First-principles data

Calculations on zinc-blende CdTe (F-43m) with vdW-DF-cx yield a computed least direct gap of 0.63 eV. As measured, CdTe (F-43m) has a band gap of 1.5 eV (zinc blende).

Calculations on trizinc diarsenide (P4₂/nmc, tetragonal) with HSEsol yield a computed band gap of 0.5 eV. When Zn3As2 (tetragonal) is measured, the band gap is 0.93 eV (300 K).

With revTPSS, we obtain for ferruccite (NaBF4) (Cmcm) a lattice constant a of 6.986 Å, a lattice constant b of 6.309 Å and a lattice constant c of 6.968 Å. Experiment gives it a = 6.842, b = 6.272, c = 6.795 Å (293 K, synchrotron powder XRD, on the paper's own axes).

Calculations on Be₄Si₂O₇(OH)₂ (Cmc2₁, orthorhombic) with DFT-LDA yield a volume of 8 Å³ per atom. Experiment gives it a volume of 8.94 Å³/atom (diffraction).

Calculations on Cs₂AgVS₄ (Fddd, orthorhombic) with PBE+D3 yield a volume of 30 Å³ per atom. When it is measured, the volume is 30.87 Å³/atom (diffraction).

With vdW-DF-cx, we obtain for LiCa₃OsO₆ (R-3c, rhombohedral) a spin moment of Os of 1.18 μB. In experiments on it, the ordered moment is 2.2 μB (for Os, neutron powder diffraction).

Calculations on beta-cadmium tellurite (Pnma, orthorhombic) with DFT-LDA yield a volume of 14 Å³ per atom. In experiments on it, the volume is 14.95 Å³/atom (293 K, diffraction).

With AM05, we obtain for YbAgGe (P-62m) a bulk modulus of 78 GPa.

With vdW-DF2, we obtain for alpha-NiS (P63/mmc) a spin moment of Ni of 0.90 μB. As measured, it has an ordered moment of 1.5 μB (B8, for Ni, 0 K).

With G0W0@PBE, we obtain for hexagonal cadmium(II) selenide (after r2SCAN+rVV10 structural relaxation) a computed least direct gap of 1.54 eV. Experimentally, CdSe (P63mc) has a band gap of 1.74 eV (α, 298 K).

With HSE06+D3, we obtain for KAg₂PS₄ (I-42m, tetragonal) a volume of 22 Å³ per atom. Experiment gives it a volume of 22.56 Å³/atom (diffraction).

Calculations on Ni2SiO4 (Fd-3m) with vdW-DF2 yield an energy of formation of -1.8 eV per atom. In experiments on it, the formation enthalpy is -1390 kJ/mol (powder, 298.15 K).